First-principles data

Within GW (G₀W₀@PBE), 1T-HfS2 (P-3m1) is found to have a calculated band gap E_g of 1.88 eV. As measured, HfS2 (P-3m1) has a band gap of 2.01 eV (CdI2-type layered hexagonal, single crystal, 300 K, optical absorption).

GeSiO4 (No. 65) (+2% uniaxial strain parallel to [100]) was studied in GW (G₀W₀@PBE), where its calculated band gap E_g equals 5.39 eV.

Within AM05, Mg4HfTiO8 (No. 17) is found to have a calculated band gap E_g of 3.59 eV.

NbMnCoAl (No. 216) (biaxial ε_∥ = -0.5%, (001) plane) was studied in DFT-r2SCAN, where its calculated band gap E_g equals 0.40 eV.

tetragonal perovskite lead titanate (biaxial ε_∥ = +1%, (001) plane) was studied in PBE0, where its calculated band gap E_g equals 3.92 eV.

YSc3In2N6 (No. 8) (uniaxial strain ∥ [100]: -2.25%, transverse dimensions constant) was studied in WC, where its calculated band gap E_g equals 0.88 eV.

VNbAs2Cl2 (P2/m) was studied in DFT-HSE06, where its calculated band gap E_g equals 0.00 eV.

Within DFT-HSE06, GeO (germanium monoxide) (No. 129) is found to have a calculated band gap E_g of 1.71 eV.

Within PBE0, CaF2 (calcium fluoride) (No. 225) (at the lattice parameters of CdF2) is found to have a calculated band gap E_g of 10.02 eV. When unstrained CaF2 (Fm-3m) is measured, the band gap is 12.0 eV (298 K).

HfSSe (No. 156) was studied in PBE+D3(BJ), where its calculated band gap E_g equals 0.18 eV.

Si2P2O (No. 36) (biaxial ε_∥ = -2%, (001) plane) was studied in TPSS, where its calculated band gap E_g equals 1.45 eV.

Pt2CuAl5 (No. 6) (at the lattice parameters of Ni2CuAl5) was studied in rSCAN, where its calculated band gap E_g equals 0.00 eV.

Within DFT-HSE06, gray selenium (Se) (+4.5% shear deformation between [1-100] and [0001]) is found to have a calculated band gap E_g of 0.99 eV. Experiment gives unstrained Se (hexagonal selenium, P3121) a band gap of 1.8 eV (quoted experimental value).

Within DFT-r2SCAN, BaTaO3 (No. 221) (biaxial ε_∥ = -2%, (111) plane) is found to have a calculated band gap E_g of 0.00 eV.

InGaSSe (No. 156) was studied in DFT-HSE06, where its calculated band gap E_g equals 1.35 eV.

Fe3Ni2 (No. 69) was studied in LDA (VWN), where its calculated band gap E_g equals 0.00 eV.

SrBaOsO4 (No. 107) was studied in DFT-PBE, where its calculated band gap E_g equals 0.00 eV.

SnTiS4 (No. 115) was studied in DFT-PBEsol, where its calculated band gap E_g equals 0.00 eV.

OsFeSb3As (No. 6) (uniaxial strain ∥ [010]: +3%, transverse dimensions constant) was studied in DFT-PBEsol, where its calculated band gap E_g equals 0.00 eV.

Within PBE0, Mg4Te3Se (No. 215) is found to have a calculated band gap E_g of 3.65 eV.

Within HSE06@PBE, AlN (aluminum nitride) (+3.6% uniaxial strain parallel to [11-20]) is found to have a calculated band gap E_g of 5.10 eV. In the lab, unstrained AlN (wurtzite, P63mc) shows a band gap of 6.2 eV (298 K).

Within HSE06@PBE, Pb2HfSnO6 (No. 25) (biaxial ε_∥ = +3.6%, (001) plane) is found to have a calculated band gap E_g of 3.41 eV.

Within HSE06@PBE, Mg2CdZnO4 (P4/mmm) (+2% biaxial strain in the (110) plane) is found to have a calculated band gap E_g of 1.67 eV.

SbBr3 (antimony tribromide) (No. 12) was studied in GW (G₀W₀@PBEsol), where its calculated band gap E_g equals 3.22 eV.